Computed values

[MEAM (force field)] NiPt7 (space group Fm-3m), biaxially strained by +2% in the (001) plane: lowest optical phonon at the zone centre (negative if imaginary) = 76.64 cm⁻¹
[optPBE-vdW] SnNiO3 (space group R-3): magnetic moment = 0.40 μB/atom
[PBEsol+DMFT] gamma′-Co3Ti, biaxially strained by -3.6% in the (111) plane: largest lasting moment of a d shell in the paramagnet = 0.331 μB, largest instantaneous moment of a d shell = 1.617 μB, mass enhancement of the quasiparticles = 1.614
[r2SCAN+D3(BJ)-ATM+SOC] InIrO4 (space group I41md): volume = 11.7 Å³/atom
[rev-vdW-DF2] hexagonal HfB2: formation energy = -1.08 eV/atom [experiment: formation enthalpy -336.1 kJ/mol, or -1.161 eV/atom (298 K)]
[PBEsol] InIrHfMg (space group F-43m) (remark: without LO-TO splitting): highest zone-center phonon = 291 cm-1
[MACE-MPA-0 (machine-learned potential)] spinel In2CdO4, biaxially strained by +1.2% in the (111) plane: volume = 14.7 Å³/atom [experiment: unstrained In2CdO4 (Fd-3m): volume 13.75 Å³/atom (diffraction)]
[PBEsol] AgBa2RbBr6 (space group R3): bulk modulus = 20 GPa
[LDA] NiIrW2 (space group Pmmm), at the lattice parameters of W2IrPt: density of states within about 0.2 eV of the Fermi level = 0.791 states/eV per atom, mean Fermi velocity = 3.512 10⁵ m/s
[MACE-MPA-0 (machine-learned potential)] AlCuNb (space group P4/nmm) (remark: without LO-TO splitting): highest zone-center phonon = 293 cm-1
[r2SCAN] InAgZr2 (space group Pmmm): electron-phonon coupling constant λ = 0.481, electrons' mean free path at 300 K = 4.777 nm
[PET-OMAD-S (machine-learned potential)] Mg5STe4 (space group I-4m2) (remark: without LO-TO splitting): highest zone-center phonon = 301 cm-1
[r2SCAN] behierite (BTaO4): shear modulus (Hill average) = 171.2 GPa, Young's modulus (Hill average) = 431.3 GPa, elastic constant C11 = 602.1 GPa, elastic constant C12 = 43.48 GPa, elastic constant C13 = 193.6 GPa
[HSE06] V3MoC4 (space group Pmm2): lowest optical phonon at the zone centre (negative if imaginary) = 130.2 cm⁻¹
[optB88-vdW] AgGeSeS2 (space group C2/m), (001)-plane biaxial strain: +3%, cell clamped out of plane: density of states within about 0.2 eV of the Fermi level = 0.636 states/eV per atom
[PBEsol+D3] CsRbH2Br4 (space group I422) (remark: doubtful): hole mass (harmonic mean over directions) = 1.057 m_e
[optB88-vdW] AgI (space group Cmme) (remark: doubtful: it relaxed to a cell whose proportions differ from the given one's by over 8%; without LO-TO splitting): highest zone-center phonon = 196 cm-1 [experiment: AgI (P63mc): highest zone-centre phonon 112 cm⁻¹ (nanostructure, Raman scattering)]
[r2SCAN+D3(BJ)] ZrSe3 (space group P21/m), +3% biaxial strain in the (001) plane: volume = 25.0 Å³/atom [experiment: unstrained ZrSe3 (P21/m): volume 23.89 Å³/atom (diffraction)]
[LDA] ZnCo (space group Pm-3m): elastic constant C12 = 182.8 GPa, elastic constant C44 = 151.7 GPa, Poisson's ratio (Hill average) = 0.333
[r2SCAN+D3(BJ)] 3R-WS2 (space group R3m), biaxially strained by +3% in the (0001) plane: lattice constant a = 3.266 Å, lattice constant c = 18.28 Å, density = 7.315 g/cm³, mean distance to the nearest neighbour = 2.427 Å, shortest distance from W to its first shell of neighbours = 2.427 Å, longest distance from W to its first shell of neighbours = 2.428 Å [experiment: unstrained WS2 (3R, R3m): a = 3.158, c = 18.49 Å, density 7.73 g/cm³]
[HISS] Rb2PI5 (space group I4mm): calculated band gap = 2.70 eV
[r2SCAN+SOC] Hf2TaNbC4 (space group P2/m): volume = 11.8 Å³/atom
[HSE06] L12 Mn3Ge, biaxially strained by +2% in the (001) plane (remark: doubtful): energy relative to the unstrained cell = 5.015 meV/atom, mean in-plane stress, positive in tension = 2.078 GPa
[PET-MAD-S 1.6 (machine-learned potential)] In4GaAlNP5 (space group Cm) (remark: doubtful: the cell and its end members may not have kept one structure): energy of mixing from In5AlNP5 and Ga5AlNP5 in the Cm structure = 56.47 meV/atom